CsCl-type CdTm was studied in vdW-DF2, where its a-axis lattice constant equals 3.777 Å. As measured, it has a = 3.66 Å.
tetragonal BaMn<sub>2</sub>Sb<sub>2</sub> (I4/mmm) was studied in DFT-PBEsol, where its a-axis lattice constant equals 4.294 Å and its cell parameter along the c axis equals 13.706 Å. In experiments on BaMn2Sb2 (I4/mmm), a = 4.397, c = 14.33 Å (tetragonal ThCr2Si2-type, single crystal, 300 K, single-crystal XRD).
hexagonal close-packed osmium was studied in AM05, where its a-axis lattice constant equals 2.722 Å and its cell parameter along the c axis equals 4.300 Å. Measurements on it find a = 2.73 Å (hexagonal).
Within vdW-DF-cx, iron pyrite (FeS<sub>2</sub>) is found to have an a-axis lattice constant of 5.354 Å. Experimentally, it has a = 5.42 Å (C2 (pyrite type), diffraction).
anosovite-type tantalum(V) nitride was studied in revPBE+D3, where its a-axis lattice constant equals 3.883 Å, its b lattice parameter equals 10.232 Å and its cell parameter along the c axis equals 10.258 Å. In experiments on Ta3N5 (Cmcm), a = 3.886, b = 10.212, c = 10.262 Å (diffraction, on the paper's own axes).
Within r2SCANh, orthorhombic IrSe<sub>2</sub> (iridium diselenide) (Pnma) is found to have an a-axis lattice constant of 21.041 Å, a b lattice parameter of 3.750 Å and a cell parameter along the c axis of 5.962 Å. When it is measured, a = 20.94, b = 3.74, c = 5.93 Å (diffraction, on the paper's own axes).
Within DFT-PBEsol, orthorhombic ZnSeO<sub>3</sub> (zinc selenite) (Pbca) is found to have an a-axis lattice constant of 6.200 Å, a b lattice parameter of 11.925 Å and a cell parameter along the c axis of 7.268 Å. Experimentally, it has a = 6.225, b = 11.976, c = 7.188 Å (diffraction, on the paper's own axes).
Dy2S3 (Pnma) was studied in vdW-DF3-opt2, where its a-axis lattice constant equals 7.232 Å, its b lattice parameter equals 3.858 Å and its cell parameter along the c axis equals 15.058 Å. In experiments on it, a = 10.624, b = 3.866, c = 10.444 Å (X-ray diffraction, on the paper's own axes).
Within HSE06+D3, monoclinic CrP<sub>4</sub> (chromium tetraphosphide) (C2/c) is found to have an a-axis lattice constant of 5.113 Å, a b lattice parameter of 10.706 Å, a cell parameter along the c axis of 5.817 Å and a ∠(a, c) of 111.08 deg. In the lab, it shows a = 5.192, b = 10.761, c = 5.77 Å (powder X-ray diffraction, on the paper's own axes).
Within DFT-r2SCAN, CoP (Pnma) is found to have an a-axis lattice constant of 5.001 Å and a cell parameter along the c axis of 5.544 Å. Measurements on it find a = 5.08, b = 3.28, c = 5.59 Å (powder X-ray diffraction, on the paper's own axes).
Within OFR2, FeBr2 (P-3m1) is found to have an a-axis lattice constant of 3.706 Å and a cell parameter along the c axis of 6.297 Å. Measurements on it find a = 3.776, c = 6.227 Å (293 K, diffraction).
orthorhombic Bi<sub>2</sub>Ga<sub>4</sub>O<sub>9</sub> (Pbam) was studied in DFT-PBEsol, where its a-axis lattice constant equals 7.908 Å, its b lattice parameter equals 8.340 Å and its cell parameter along the c axis equals 5.922 Å. Measurements on it find a = 7.93, b = 8.31, c = 5.92 Å (diffraction, on the paper's own axes).
B2 RhSc was studied in r2SCANh, where its a-axis lattice constant equals 3.204 Å. Measurements on it find a = 3.206 Å (CsCl type).
Within r2SCAN+D3, orthorhombic Cs<sub>2</sub>Ge<sub>3</sub>Te<sub>8</sub>Zn (P2<sub>1</sub>2<sub>1</sub>2<sub>1</sub>) is found to have an a-axis lattice constant of 8.180 Å, a b lattice parameter of 13.208 Å and a cell parameter along the c axis of 18.873 Å. In the lab, it shows a = 8.134, b = 13.114, c = 18.826 Å (293 K, diffraction, on the paper's own axes).
orthorhombic LaGaO3 (Pnma) was studied in revPBE, where its a-axis lattice constant equals 5.635 Å, its b lattice parameter equals 7.933 Å and its cell parameter along the c axis equals 5.588 Å. As measured, it has a = 3.875 Å (perovskite, on the paper's own axes).
lanthanum zirconate pyrochlore was studied in r2SCAN+D4, where its a-axis lattice constant equals 10.792 Å. In the lab, it shows a = 10.795 Å (powder XRD at ambient conditions).